Simulation summary

Y6IrO12 in R-3, No. 148; DFT (r2SCAN) (remark: without scattering by spins); lattice thermal conductivity κa at 300 K from r2SCAN BTE calculations 5.01 W/(m K); κL along b at 300 K (r2SCAN, phonon BTE) 5.01 W/(m K); c-axis κ_lat at 300 K from first-principles Boltzmann transport (r²SCAN) 6.39 W/(m K); average lattice thermal conductivity κL at 300 K without isotope scattering (Boltzmann transport equation, r2SCAN) 5.47 W/(m K); largest principal value of the r2SCAN BTE lattice thermal conductivity tensor at 300 K 6.39 W/(m K)
Pd5AlSb (102) surface in Pnma, No. 62; DFT (r2SCAN); γ_surf 1.38 J/m^2
perovskite ErVO3; DFT (r2SCAN); enthalpy of formation -3.35 eV atom⁻¹
Li3Co2GaO6 in C2/m, No. 12; r2SCAN+U; density ρ 5.11 g/cm³; formation energy with respect to competing phases 14 meV/atom
NaCaTa2O6 in R32, No. 155; DFT (r2SCAN); signed spin polarisation of the current (majority +, minority −) 0.00 %; minimum plasma frequency over all directions 3.72 eV; maximum directional plasma frequency ωp,max 3.88 eV; resistivity–MFP product 19.8 10⁻¹⁶ Ω m²; best-axis ρλ product 18.7 10⁻¹⁶ Ω m²; resistivity scaling figure of merit ρ0 × λ (worst axis) 20.4 10⁻¹⁶ Ω m²
Mg2IrAl in F-43m, No. 216; DFT (r2SCAN); density ρ 7.12 g/cm³; formation energy with respect to competing phases 126 meV/atom; cohesion energy 3.97 eV atom⁻¹; density of states at the Fermi level 0.39 per eV per atom
Sc3As2Se in Immm; r2SCAN, from the Fermi surface; ⟨ωp⟩ 3.99 eV
MgSiAsP in Cc, temperature: 300; r2SCAN+rVV10; largest principal value of the r2SCAN BTE lattice thermal conductivity tensor at 300 K 20.22 W/(m K); average lattice thermal conductivity κL at 300 K without isotope scattering (Boltzmann transport equation, r2SCAN) 18.33 W/(m K); τ_4ph⁻¹/τ_tot⁻¹ for heat-carrying modes (r2SCAN-BTE, T = 300 K) 7.0 %; MFP below which phonons contribute 50% of κ_lat at 300 K (r²SCAN, BTE) 221.1 nm; lattice thermal conductivity κa at 300 K from r2SCAN BTE calculations 18.51 W/(m K); κL along b at 300 K (r2SCAN, phonon BTE) 16.66 W/(m K)
Bi2OS2 in P4/nmm, No. 129; PBEsol, with the gap widened to HSE06's; high-frequency dielectric constant with the band gap corrected to the HSE06 value 14.6; static dielectric constant with the band gap corrected to the HSE06 value 144.1
zincochromite (zinc chromite); DFT (r2SCAN); enthalpy of formation -2.29 eV atom⁻¹ [experiment: formation enthalpy -1550 kJ/mol (298 K, thermochemical tables)]
ScNb4C4 (100) surface in I4/m, No. 87; DFT (r2SCAN); WF 3.26 eV
AuSb3 in R-3m, No. 166; r2SCAN+rVV10, harmonic; min ω_opt(Γ) (r2SCAN, < 0 if imaginary) 89 cm^-1; highest zone-centre mode frequency from r²SCAN, neglecting LO–TO splitting 131 cm^-1; DFT (r2SCAN) frequency of the lowest-lying period-doubling lattice mode (imaginary taken as negative) 39 cm^-1; wavenumber of the largest imaginary mode at the r²SCAN level (written as negative, 0 if absent) 0 cm^-1; highest lattice vibrational frequency from the r2SCAN meta-GGA 133 cm^-1; average phonon frequency (r2SCAN) 91 cm^-1
MoBe in Pm-3m; DFT (r2SCAN); atomic volume 11.9 Å³/atom
SmPtGa in Pnma, No. 62; r2SCAN with the coupling to phonons; electronic heat capacity coefficient γel (r2SCAN functional) 6.15 mJ/(mol K²)
Y12Ni6Pb (321) surface in Im-3, No. 204; DFT (r2SCAN); WF 3.24 eV
Ba3Ge2N2 in P21/m, No. 11; r2SCAN+rVV10; atomic volume 25.6 Å³/atom [experiment: volume 25.83 Å³/atom (diffraction)]